{"formula": "Ag₃In₃PbSb", "sg": "Pm", "xc": "PET-MAD-S 1.6 (machine-learned potential)", "mean atomic volume [A^3/atom]": 24.4}
{"formula": "SrMnAsBi", "sg": "I4/mmm", "xc": "PET-OMat-S (machine-learned potential)", "mean atomic volume [A^3/atom]": 27.1}
{"formula": "TaSbF", "sg": "P3m1", "xc": "rev-vdW-DF2", "mean atomic volume [A^3/atom]": 19.1}
{"formula": "Cd₂ZnS₂Se", "sg": "P3m1", "xc": "PET-OMat-S (machine-learned potential)", "mean atomic volume [A^3/atom]": 25.3}
{"formula": "ScTaCd₂As₂", "sg": "F222", "xc": "GGA-PBEsol", "mean atomic volume [A^3/atom]": 18.4}
{"formula": "Mo6PtAl", "sg": "Pm-3", "case": "+0.8% biaxial strain in the (110) plane", "xc": "GGA-PBEsol", "mean atomic volume [A^3/atom]": 15.2}
{"formula": "ordered Si₀.₅Ge₀.₅", "sg": "Imm2", "xc": "GGA-PBEsol", "mean atomic volume [A^3/atom]": 21.4}
{"formula": "rock-salt lead sulfide", "sg": "Fm3̄m", "measured": "volume = 25.86 Å³/atom (120 K, diffraction)", "xc": "DFT-LDA", "mean atomic volume [A^3/atom]": 25.0}